Calculated properties

In experiments on Bi (native bismuth, R-3m) at ambient pressure, the density is 9.8 g/cm³. With GGA-PBE, we obtain for simple cubic Bi (at 2 GPa) a lattice constant a of 3.232 Å, a density of 10.28 g/cm³, a mean distance to the nearest neighbour of 3.232 Å, a shortest distance from Bi to its first shell of neighbours of 3.232 Å, a longest distance from Bi to its first shell of neighbours of 3.232 Å and a change in volume of -3.811 %.
As measured, CdTi (P4/nmm) has a volume of 18.88 Å³/atom (diffraction). Calculations on CdTi (R-3m, #166) with GGA-PBEsol yield a volume of 18.1 Å³ per atom.
Calculations on Ni6Si2Ge (P-6, #174) (at 20 GPa) with r²SCAN yield a calculated band gap of 0.00 eV.
With AM05, we obtain for YLuO3 (P3m1, #156) a mean electron effective mass of 0.46 electron masses.
Experiment gives unstrained ZnS (F-43m) a volume of 19.09 Å³/atom (diffraction). Calculations on zincblende ZnS (+1% biaxial strain in the (001) plane) with LDA yield a volume of 18.8 Å³ per atom.
When ScAlO3 (Pnma) is measured, the longitudinal speed of sound is 9.25 km/s (polycrystal, bulk density 4.15 g/cm3). When ScAlO3 (perovskite, Pnma) is measured, the transverse speed of sound is 5.72 km/s (isotropic aggregate). Calculations on ScAlO3 (R3c) with r2SCAN+D3(BJ)-ATM yield an elastic constant C13 of 100.8 GPa, an elastic constant C33 of 264.3 GPa, an elastic constant C44 of 111.4 GPa, a Poisson's ratio (Hill average) of 0.263, a longitudinal speed of sound in a polycrystal of 9.181 km/s and a transverse speed of sound in a polycrystal of 5.205 km/s.
With GGA-PBEsol, we obtain for Ni3PdPt2Fe2 (Pmm2, #25) (-4.5% uniaxial strain along [001]) a lattice constant a of 3.701 Å, a lattice constant b of 3.771 Å, a lattice constant c of 7.100 Å, a density of 13.15 g/cm³, a mean distance to the nearest neighbour of 2.535 Å and a shortest distance from Ni to its first shell of neighbours of 2.511 Å.
Calculations on HfSSe (P3m1) with PBE+D3(BJ) yield a volume of 23.0 Å³ per atom.
Calculations on InScS2Te (Imm2, #44) with HSE06 yield a calculated smallest direct gap of 2.454 eV.
With GGA-PBE, we obtain for SnCoCuAg (Pmm2, #25) a volume of 15.7 Å³ per atom.
When MgAg (Pm-3m) is measured, the C44 is 49.4 GPa (beta', single crystal, 200 K). With GGA-PBE, we obtain for B2 MgAg (Pm-3m, #221) an elastic constant C44 of 49.05 GPa.
With GGA-PBE, we obtain for ordered Ta0.5Nb0.5N (P-6m2, #187) (+1% biaxial strain in the (0001) plane) a density of states within about 0.2 eV of the Fermi level of 0.203 states/eV per atom, a mean Fermi velocity of 4.446 10⁵ m/s, an energy relative to the unstrained cell of 4.588 meV/atom and a mean in-plane stress, positive in tension of 7.123 GPa.
Calculations on cubic pyrochlore Ta2Pb2O7 (at 12 GPa) with HSE06 yield a calculated smallest direct gap of 2.491 eV.
With GGA-PBEsol, we obtain for TlP (Pm-3m) a volume of 21.2 Å³ per atom.
Calculations on Zr2NbN3 (C2/c) with GGA-PBE yield a density of 7.517 g/cm³, a mean distance to the nearest neighbour of 2.251 Å, a lattice constant a of 5.570 Å, a lattice constant b of 9.637 Å, a lattice constant c of 5.526 Å and a β of the conventional cell of 109.0 °.
With GFN1-xTB (tight binding), we obtain for ordered W0.5Mo0.5S2 (P-6m2, #187) (remark: doubtful: it relaxed to a cell whose proportions differ from the given one's by over 8%) a volume of 17.3 Å³ per atom.
With HSE06+D3(BJ), we obtain for a sheet of Sb2Se2Te (+2.25% biaxial strain in its plane) (remark: doubtful: it includes the strain energy of another functional's geometry) an energy relative to the unstrained cell of 17.66 meV/atom.
When Mn4N (Pm-3m) is measured, the ordered moment is 3.9 μB (for Mn, corner Mn site). Calculations on Mn4N (Pm-3m) with BLYP (remark: doubtful) yield a density of states within about 0.2 eV of the Fermi level of 1.093 states/eV per atom, a spin polarisation near the Fermi level of 54.24 % and a largest spin moment on one atom of 3.342 μB.
Calculations on Fe2ScYO6 (P-3m1, #164) with GGA-PBE yield a volume of 12.0 Å³ per atom.
With GGA-PBE, we obtain for SnGe2O6 (P1, #1) (P1 order with 67% unlike pairs) an energy relative to the C2 order with 67% unlike pairs of 0.009 meV/atom.
With MACE-MPA-0 (machine-learned potential), we obtain for Al8Cu3Ir (C222, #21) (+3% biaxial strain in the (001) plane) a volume of 15.7 Å³ per atom.
As measured, TiSi (Pnma) has a formation enthalpy of -145 kJ/mol (direct reaction calorimetry). With r²SCAN, we obtain for FeB-type TiSi (Pnma) (remark: doubtful: it includes the strain energy of another functional's geometry) a formation energy of -0.80 eV per atom.
With RPBE, we obtain for PdAuInSb (F-43m, #216) (remark: doubtful: it includes the strain energy of another functional's geometry) a formation energy of 0.08 eV per atom.
Calculations on SnInLa4Si4 (P4/m, #83) with AM05 yield a density of states within about 0.2 eV of the Fermi level of 0.430 states/eV per atom.
With GGA-PBEsol, we obtain for ordered Cd0.5Zn0.5Te (R-3m, #166) a density of states within about 0.2 eV of the Fermi level of 0.458 states/eV per atom and a mean Fermi velocity of 5.902 10⁵ m/s.
Calculations on a sheet of ZnHgBr4 (+2.4% biaxial strain in its plane) with HSE06@PBE yield a calculated smallest direct gap of 3.228 eV.
Calculations on Li2GeTeO6 (R3, #146) with GGA-PBE yield a volume of 9.8 Å³ per atom.
Calculations on FePt3Pd2 (Pmmm) with WC yield a net magnetic moment of 0.65 μB per atom.
Calculations on LaKC2O6 (Cm, #8) with PET-MAD-S 1.6 (machine-learned potential) yield a volume of 13.4 Å³ per atom.
With PET-OMat-S (machine-learned potential), we obtain for Pb4SSeTe2 (C2/m, #12) (+1.5% uniaxial strain along [100], other dimensions held) an energy relative to the unstrained cell of 1.422 meV/atom and a uniaxial stress, positive in tension of 0.930 GPa.
Calculations on MoTiK2O6 (P4/mmm, #123) with PET-OMat-S (machine-learned potential) (remark: without LO-TO splitting) yield a highest zone-center phonon frequency of 714 cm⁻¹.
Calculations on AgInCl4 (C2/m) (-0.75% biaxial strain in the (100) plane) with PBE+D3(BJ) yield a longest distance from In to its first shell of neighbours of 2.602 Å and a strain normal to the (100) plane of 0.601 %.